DFT results

We ran GGA-PBEsol on CsPbClI2 (space group Pmmm) (at 4 GPa) and found that its mean electron effective mass is 0.31 electron masses.

When GaAl6Sb7 (space group I-4m2) (+1% biaxial strain in the (001) plane) is calculated with GGA-PBEsol, the calculated band gap is 0.77 eV.

When ordered CdSe0.5S0.5 (space group P-4m2) (+2% uniaxial strain along [100]) is calculated with PBE0@PBE, the calculated smallest direct gap is 2.324 eV.

When a sheet of arsenic(III) selenide (+1.6% uniaxial strain along a shortest lattice vector) is calculated with GGA-PBE, the ionization potential is 5.00 eV.

When Mn4N (space group Pm-3m) is calculated with GGA-PBEsol (remark: doubtful), the volume is 10.0 Å³ per atom. Experimentally, Mn4N (Pm-3m) has a volume of 11.57 Å³/atom (diffraction).

When ordered InSe0.5S0.5 (space group Pm) (+2.4% biaxial strain in the (001) plane, other dimensions held) is calculated with CHGNet 0.3.0+D3(BJ) (machine-learned potential), the mean in-plane stress, positive in tension is 1.214 GPa.

When Cd3SeTe2 (space group Imm2) (+1.5% biaxial strain in the (001) plane) is calculated with GGA-PBEsol, the hole mass (harmonic mean over directions) is 0.123 m_e, the energy relative to the unstrained cell is 1.630 meV/atom and the mean in-plane stress, positive in tension is 0.588 GPa.

We ran HSE on CsCdI2Br (space group Pmmm) and found that its calculated band gap is 2.36 eV.

We ran HSE06@PBE on Ge3Si5 (space group Amm2) (+2% biaxial strain in the (100) plane, other dimensions held) and found that its calculated band gap is 0.85 eV.

When MnCoNi6 (space group P4/mmm) is calculated with MEAM (force field), the lowest optical phonon at the zone centre (negative if imaginary) is 153.4 cm⁻¹.

We ran GGA-PBE on Ga2Al2SiO8 (space group C2/m) (+0.8% biaxial strain in the (001) plane) and found that its volume is 10.3 Å³ per atom.

We ran SevenNet-l3i5+D3(BJ) (machine-learned potential) on RbNaTa2O6 (space group P4/mmm) and found that its bulk modulus is 192 GPa.